Computed values

InBAs2 (space group R3m) by PET-OMAD-S (machine-learned potential) -> V/N 20.3 Å3/atom
A15 V₃Sn by DFT-r2SCAN -> V/N 15.0 Å3/atom [measured: volume 14.99 Å³/atom (diffraction)]
alpha-magnesium dihydride by DFT-PBEsol -> V/N 10.0 Å3/atom [measured: volume 10.27 Å³/atom (diffraction)]
rhombohedral CdSnSSe (space group R3m, No. 160) by DFT (LDA) -> V/N 22.6 Å3/atom
rhombohedral AlBNSb (space group R3m, No. 160) by DFT (LDA) -> V/N 14.2 Å3/atom
SrRh2Ge2 (space group I4/mmm) by DFT-r2SCAN -> V/N 19.1 Å3/atom
CsCl-type VRu by DFT-PBE -> V/N 13.6 Å3/atom [measured: volume 13.37 Å³/atom (diffraction)]
tetragonal Ag₂InSn (space group P4/mmm, No. 123) by DFT-r2SCAN -> V/N 21.1 Å3/atom